Within evGW0, antifluorite magnesium silicide (at the r2SCAN geometry) is found to have a calculated least direct gap of 2.70 eV. Measurements on it find a smallest direct gap of 2.1 eV (fluorite, Γ15 to Γ1 transition, from optical spectra).

NaVSi2O6 pyroxene was studied in HSE06, where its calculated least direct gap equals 3.36 eV.

Within HSE06, Ba2CuTeO6 (space group C2/m) (on the r2SCAN structure) is found to have a calculated least direct gap of 3.54 eV.

Within HSE06+D3, tetragonal potassium copper fluoride (space group I4/mcm) is found to have a calculated least direct gap of 4.51 eV.

Within PBE, orthorhombic Ba5(BO3)3F (space group Pnma) is found to have a calculated least direct gap of 4.02 eV. Measurements on Ba5(BO3)3F (Pnma) find an optical gap of 5.3 eV (orthorhombic, Sr5(BO3)3F type, single crystal, 300 K, optical absorption).

trigonal tellurium was studied in rVV10, where its calculated least direct gap equals 0.14 eV. As measured, it has a band gap of 0.34 eV (300 K).

RbCuZrS3 (space group Cmcm) was studied in r²SCANh, where its calculated least direct gap equals 1.46 eV. In the lab, it shows a band gap of 1.44 eV (diffuse reflectance).

Within HSE06, wurtzite zinc sulfide is found to have a calculated least direct gap of 3.35 eV. Experiment gives it a band gap of 3.91 eV (2H, 2 K, gap at Gamma).

tetragonal terbium vanadate (space group I41/amd) was studied in PBE+D3 (remark: 4f levels left out), where its calculated least direct gap equals 2.93 eV.

Within HSE06, trigonal magnesium bismuthide is found to have a calculated least direct gap of 0.30 eV.

wurtzite copper hydride was studied in B3LYP, where its calculated least direct gap equals 3.19 eV.

orthorhombic cesium lead bromide (space group Pnma) was studied in B3LYP, where its calculated least direct gap equals 3.30 eV.